Cs3MnCl5 (space group I4/mcm), neutral Cl interstitial, 36-atom cell | DD-r2SCANH (remark: doubtful) | calculated maximum gap around the Fermi energy: 3.826 eV
Ti4Mn4VFe3Al4 (space group P-43m) | DFT (r2SCAN) (remark: doubtful) | volume per atom: 14 Å^3/atom
AlMg3Zn (space group No. 12) | PET-OMat-S (machine-learned potential) | incompressibility: 44 GPa
SSe4TeZr3 (space group No. 156), neutral Te-on-Se antisite (site 3 of 4), supercell size: 36 atoms | r2SCAN+D3(BJ) | DOS near EF (about ±0.4 eV): 0.154 states/eV per atom
Hf4Mn (space group No. 87) | PET-OMat-S (machine-learned potential) | volume per atom: 20 Å^3/atom
PdSb2U (space group No. 129), neutral Pd self-interstitial, supercell size: 32 atoms | DFT-PBEsol | maximum host-atom displacement: 0.567 angstrom
Ir3RuSc4 (space group No. 139) | r2SCAN+SOC | DOS near EF (about ±0.4 eV): 0.285 states/eV per atom
HfO3Sr (space group No. 63) | SOGGA11 | enthalpy of formation: -3.0 eV per atom [measured: HfO3Sr (monoclinic): formation enthalpy -1783.6 kJ/mol, or -3.6972 eV/atom (298 K)]
Bi4Sb2Se3Te6 (space group No. 156), neutral Sb-on-Bi antisite (site 2 of 4), pure-element reservoirs, 45-atom supercell | rVV10 | formation energy: 0.3 eV
Cd2SSe2Zn (space group No. 156), neutral Se vacancy (site 2 of 4), pure-element reservoirs, 36-atom supercell | DFT-PBEsol | formation energy: 2.3 eV
(0001)-oriented Mn3N2 surface (space group No. 167), 6.8-Å-thick slab | DFT (LDA) (remark: doubtful: it includes the strain energy of another functional's geometry) | surface energy γ: 1.2 J m-2
Al8MgSr3 (space group No. 160) | r2SCAN+D3(BJ)+SOC | DOS near EF (about ±0.4 eV): 0.505 states/eV per atom
LuTaO4 (space group C2/m), (110) surface, 11.3 Å film | r2SCAN+rVV10 | surface energy γ: 0.9 J m-2
AgBa2Sr (space group No. 160) | DFT-PBEsol | DOS near EF (about ±0.2 eV): 1.240 states/eV per atom | average vF: 2.078 10⁵ m/s | Hill shear modulus: 3.81 GPa | Hill Young's modulus EH: 10.29 GPa | C11: 19.35 GPa | C12: 6.49 GPa
FeB4 (space group Pnnm) | SevenNet-0 (machine-learned potential) | volume per atom: 7 Å^3/atom [measured: volume 7.28 Å³/atom (diffraction)]
B3Ru2 (space group No. 194), Cl on the B site (6-fold site), substituted fraction x = 1/24 | r2SCAN+SOC | energy of substitution: 5.7 eV
(101)-oriented CrTi2 surface (space group No. 139), 14.5-Å-thick slab | DFT (r2SCAN) | surface energy γ: 2.5 J m-2
Au2Cu3Zn3 (space group No. 47), neutral interstitial C atom, pure-element reservoirs, 32-atom supercell | DFT-PBEsol | formation energy: 2.8 eV
Sc6HfTi3N8 (space group Cm) | DFT (r2SCAN) | enthalpy of formation: -1.9 eV per atom
WAl5 (space group P6322), Ru substituting for W, 1 in 6 | r2SCAN+rVV10 | DOS near EF (about ±0.4 eV): 0.211 states/eV per atom
MoSe8Ti2Zr, S on the Se site (next to 1 Mo and 2 Ti) in a sheet, substituted fraction x = 1/16 | DFT (r2SCAN) | DOS near EF (about ±0.4 eV): 0.270 states/eV per atom | near-EF spin polarization: 53.82 % | net spin magnetic moment per cell: 4.235 Bohr magnetons | maximum spin magnetic moment on a single atom: 1.634 Bohr magnetons
(101)-oriented Ni2PdTi3 surface (space group No. 123), 10.8-Å-thick slab | hybrid DFT (HSE06) | calculated Eg: 0.0 eV
Bi5Sb7 (space group Cm), (010) surface, 13.2 Å film | DFT (r2SCAN) (remark: doubtful: the cells may differ in a second way, such as a distortion that only some of them made, so their differences needn't come from the stated change) | ionization potential (IP): 4.4 eV
IrLa2Ni3Sn4 (space group No. 21) | DFT (r2SCAN) | DOS near EF (about ±0.4 eV): 0.615 states/eV per atom